At the r2SCAN+rVV10+SOC level, the (10-10) surface plane of HfPdSi (space group P-62m) (t_film = 7.6 Å) shows a DOS near EF (about ±0.2 eV) of 0.392 states/eV per atom.
According to PBEsol, a neutral Al vacancy (site 5 of 5) in GaAl5As5Sb (space group Pm) (48-atom cell, from the pure elements) has a ΔEf of 3.25 eV.
According to PET-OMat-S (machine-learned potential), the (11-20) surface plane of Rb2O (space group R-3m) (t_film = 4.2 Å) (remark: doubtful: the cells may differ in a second way, such as a distortion that only some of them made, so their differences needn't come from the stated change) has an E_surf of 0.11 J m-2.
At the r2SCAN level, Na2LaRuO6 (space group I4/mmm) shows a DOS near EF (about ±0.4 eV) of 0.440 states/eV per atom.
At the HSEsol level, Ba2Pt2InSnGe4 (space group P4mm) shows a computed energy gap of 0.00 eV.
At the PBEsol+D3(BJ) level, substitutional Ga on the Hg site (Ga_Hg) (next to 4 Te) in Hg2Zn5Se2Te5 (space group P1) (1 out of 4) (remark: doubtful: it includes the strain energy of another functional's geometry) shows a substitution energy of 0.31 eV.
According to HSE06, YMnGeO5 (space group P-1) has a length of lattice vector a of 5.501 Å, a lattice parameter b of 5.685 Å and a c of 6.861 Å.
According to PET-OMAD-S (machine-learned potential), Zr substituting for Ta (next to 10 Co and 2 Rh) in Ta3RhCo8 (space group P2/m) (1 in 6) has a substitution energy of 0.20 eV.
At the PBEsol+DMFT level, a neutral vacant Se site (Va_Se) in CuSeO4 (space group C2/c) (supercell of 36 atoms) shows a largest persistent d-electron local moment in the paramagnet of 0.860 μB and a largest equal-time local magnetic moment of any d shell of 0.943 μB.
According to r2SCAN, Mg3Ni8Sn (space group Cm) has a DOS near EF (about ±0.4 eV) of 0.920 states/eV per atom.
At the PBEsol level, YRh2GaSi (space group P4/nmm) shows a C33 of 203.9 GPa, a C44 of 50.80 GPa, a Voigt-Reuss-Hill Poisson ratio ν_VRH of 0.369, a vL (polycrystal) of 5.281 km/s, a speed of sound (shear waves, polycrystal) of 2.407 km/s and a ΘD (elastic) of 316.3 K.
According to r2SCAN, the (010) surface plane of TaNbNi2Al4 (space group Cm) (t_film = 3.8 Å) has a work function φ of 4.25 eV.
According to PBEsol, the (001) surface plane of VPd2NiGe2 (space group P21/m) (t_film = 14.4 Å) has an avg. NN distance rNN of 2.446 Å, a vertical distance between the film's topmost and bottommost nuclei of 13.75 Å and a min. internuclear distance of 2.352 Å.
According to r2SCAN, Hf6InGaN (space group P3m1) has a DOS near EF (about ±0.4 eV) of 0.752 states/eV per atom and a ΔE_mix vs. P-3m1 Hf6In2N and P-3m1 Hf6Ga2N of 10.28 meV per atom.
According to mTASK, the (001) surface plane of MgS2 (space group Pa-3) (t_film = 12.1 Å) has an ionization energy of 5.81 eV.
According to r2SCAN, CaPdZn2Ge (space group Imm2) has a cell volume per atom of 18.6 A^3/atom.
At the PBEsol level, substitutional Sr on the La site (Sr_La) in La2CuAl6Si4 (space group R-3m) (1 out of 8) shows a substitution energy of 0.64 eV.
According to PET-MAD-S 1.6 (machine-learned potential), the (110) surface plane of TiW4 (space group I4/m) (t_film = 19.9 Å) has an E_surf of 4.06 J m-2.
At the PBEsol level, a neutral Zn-on-Mg antisite (Zn_Mg) in Sr2MgZnBi4 (space group C2) (32-atom simulation cell, with respect to the elemental phases) shows a ΔEf of 0.76 eV.
According to HSE06, the (11-20) surface of Mn4AlC2As (space group P-6m2) (4.4 Å film) (remark: doubtful: it includes the strain energy of another functional's geometry) has an E_surf of 1.44 J m-2.
According to r2SCAN, FrRbCu2Te2 (space group Cm) (remark: doubtful) has a harmonic mean of the directional hole effective masses of 0.453 mₑ.
At the HSE06+D3(BJ) level, ZrVTe4 (space group P2/m) shows a computed energy gap of 0.00 eV.
At the PBEsol level, the (100) surface plane of CdHg4Se3Te2 (space group Imm2) (t_film = 8.9 Å) shows an electron affinity χ of 4.58 eV.
According to r2SCAN+rVV10, an isolated sheet of ScInS3 (space group P21/m) (2-layer stack) has an electron affinity χ of 4.58 eV.
According to r2SCAN+SOC, the (110) surface plane of Ti2W2C3 (space group C2/m) (t_film = 8.7 Å) (remark: doubtful: it includes the strain energy of another functional's geometry) has an E_surf of 3.09 J m-2.
According to MACE-MPA-0+D3(BJ) (machine-learned potential), TaCl3Br (space group C2/m) has a compression modulus of 16 GPa.
According to rev-vdW-DF2, a neutral As-on-Nb antisite (As_Nb) (site 5 of 5) in TaNb5As2P4 (space group P1) (48-atom simulation cell, with respect to the elemental phases) (remark: doubtful: it includes the strain energy of another functional's geometry) has a ΔEf of 4.12 eV.
At the r2SCAN+rVV10 level, Ba2Ir2BSn2 (space group C2/m) shows a DOS near EF (about ±0.4 eV) of 0.392 states/eV per atom.
According to PBEsol, substitutional P on the Se site (P_Se) (site 3 of 3) in In6GaTe4Se3 (space group Cm) (1 out of 9) has a length of lattice vector a of 7.304 Å, a lattice parameter b of 4.206 Å, a c of 24.08 Å, a ⟨d⟩ from the doped site to its 6 NNs of 2.690 Å and a relative change in volume per atom of -1.075 %.
According to SG4, the (100) surface plane of Au2Cu2Sn (space group P4/mbm) (t_film = 13.8 Å) (remark: doubtful: it includes the strain energy of another functional's geometry) has an E_surf of 1.17 J m-2.
According to TM, HfCrCo (space group Amm2) has a DOS near EF (about ±0.4 eV) of 1.099 states/eV per atom.
According to SevenNet-l3i5 (machine-learned potential), antifluorite Li2O has a cell volume per atom of 8.4 A^3/atom. When it is measured, the volume is 8.19 Å³/atom (diffraction).